Task: estimate the HSE result for Si substituting for V (12-fold site) in V5Se4 (I4/m) (20% Si).
Answer: DOS within ~0.4 eV of EF 0.391 states/eV per atom

Q: What does HSE give for the (11-20) surface of ordered AlAs0.25Sb0.75 (P3m1) (10.6 Å thick film)?
A: The surface formation energy is 0.54 J/m^2.

Task: estimate the r²SCAN result for HfZrPd2Ge2 (Cm).
Answer: DOS within ~0.4 eV of EF 0.246 states/eV per atom and E_mix (ref. ZrPdGe and HfPdGe, both P63mc) -0.891 meV per atom

Task: estimate the MACE-MPA-0 (machine-learned potential) result for the (11-20) surface of Ag3Cu4 (R-3m) (5.5 Å thick film).
Answer: surface formation energy 0.98 J/m^2

Task: estimate the r²SCAN result for a (10-10) film of TiCoGe (about 10 Å thick (on the ordered crystal's own axes)).
Answer: DOS within ~0.2 eV of EF 1.005 states/eV per atom

Task: estimate the GGA-PBEsol result for a Ta-on-Ti substitution (site 2 of 2) in CaTi3Bi4 (Fmmm) (1 out of 12).
Answer: DOS within ~0.4 eV of EF 0.504 states/eV per atom

Task: estimate the GGA-PBEsol result for Mo substituting for Al in Co2AlSi2 (P-3m1) (1 in 6).
Answer: DOS within ~0.4 eV of EF 0.364 states/eV per atom

Task: estimate the r²SCAN result for a two-dimensional crystal of ordered InSe0.5S0.5.
Answer: computed maximum gap around the Fermi energy 2.055 eV and computed ε(lowest unoccupied) − ε(highest occupied) 2.055 eV

Q: What does r²SCAN give for BeAg2SnS4 (I-4)?
A: The V/N is 21.2 Å^3/atom.

Q: What does OFR2 give for the (110) surface of FeAs4 (C2/m) (10.5 Å thick film)?
A: The vacuum work function is 4.78 eV.

Q: What does r²SCAN give for the (0001) surface of Zn4Al3 (P6_3/m) (6.9 Å thick film)?
A: The computed Eg is 0.00 eV.

Q: What does GGA-PBEsol give for the (110) surface of MgNi2Sb (Fm-3m) (8.6 Å film)?
A: The vacuum work function is 4.06 eV.

Q: What does HSE give for the neutral Sn vacancy in SnMoSe4 (Cm) (36-atom host supercell)?
A: The DOS within ~0.4 eV of EF is 0.358 states/eV per atom.

Q: What does MACE-MPA-0 (machine-learned potential) give for the (11-20) surface of Nb4NiInC2 (P-6m2) (7.8 Å film)?
A: The surface formation energy is 1.97 J/m^2.

Q: What does DFT-LDA give for the (100) surface of Sc5Al3 (I4/mmm) (8.7 Å thick film)?
A: The DOS within ~0.2 eV of EF is 1.357 states/eV per atom.

Q: What does r²SCAN give for the (010) surface of NbRh (P2_1/m) (9.1 Å thick film)?
A: The vacuum work function is 4.51 eV.

Q: What does HSE03 give for V9Cu (Cmmm)?
A: The DOS within ~0.2 eV of EF is 1.050 states/eV per atom.

Task: estimate the PET-OMAD-S (machine-learned potential) result for the (0001) surface of Ag3ZnIn3 (P6_3/mmc) (6.7 Å thick film).
Answer: surface formation energy 0.80 J/m^2

Task: estimate the GGA-PBEsol result for a (110)-oriented film of Zr3Ag5 (roughly 7 angstroms thick).
Answer: vacuum work function 4.21 eV

Q: What does SevenNet-l3i5 (machine-learned potential) give for IrCo2 (C2/m) (remark: without LO-TO splitting)?
A: The maximum zone-center phonon frequency (no LO-TO splitting) is 301 1/cm.

Q: What does rev-vdW-DF2 give for the (11-20) surface of hafnium lead carbide (P6_3/mmc) (5.0 Å thick film)?
A: The computed Eg is 0.00 eV.

Task: estimate the r²SCAN result for the (100) surface of W7Ag (Cmmm) (7.9 Å thick film).
Answer: DOS within ~0.2 eV of EF 0.710 states/eV per atom

Task: estimate the HSE03 result for the (001) surface of CoCrP2 (P21/m) (5.8 Å film) (remark: doubtful).
Answer: vacuum work function 5.39 eV

Q: What does r²SCAN give for the (10-10) surface of Nb2CoNi3 (P6_3/mmc) (12.3 Å thick film)?
A: The net magnetic moment μ is 0.63 μ_B/atom.

Q: What does HSE03 give for the (001) surface of Lu2TiO5 (Cmcm) (15.4 Å thick film) (remark: doubtful: it includes the strain energy of another functional's geometry)?
A: The surface formation energy is 1.42 J/m^2.

Q: What does HSE give for a Li-on-Au substitution in ZrAuGe2 (P4/mmm) (1 out of 8)?
A: The DOS within ~0.4 eV of EF is 0.332 states/eV per atom.

Task: estimate the GGA-PBEsol result for Ca2MnFe3C4 (C2).
Answer: V/N 11.0 Å^3/atom

Task: estimate the r²SCAN result for the neutral Al vacancy (site 2 of 4) in ordered Ga0.125Al0.875N (Fmm2) (48-atom host supercell).
Answer: average displacement of first-nearest-neighbor atoms away from the defect site 0.179 Å and largest host-atom relaxation distance 0.268 Å

Q: What does HSE give for MnRhP (Pnma)?
A: The net magnetic moment μ is 1.12 μ_B/atom.
Experiment gives MnRhP (P-62m) a saturation moment per atom of 1.067 μB (single crystal, 2 K, SQUID magnetometry).

Q: What does r²SCAN give for the (110) surface of TiAl8 (I4/mmm) (12.2 Å film)?
A: The DOS within ~0.2 eV of EF is 0.508 states/eV per atom.

Task: estimate the GGA-PBEsol result for Ca4La2As3O2 (I4/mmm).
Answer: C33 140.4 GPa, C44 33.10 GPa, polycrystalline Poisson's ratio ν (Hill average) 0.254, vL (polycrystal) 5.142 km s⁻¹, transverse elastic wave velocity in the polycrystal 2.951 km s⁻¹ and elastic Debye temperature θD 345.9 K

Task: estimate the vdW-DF2 result for a Pt-on-Pd substitution in NbPdSi (Pnma) (1 out of 8).
Answer: DOS within ~0.4 eV of EF 0.566 states/eV per atom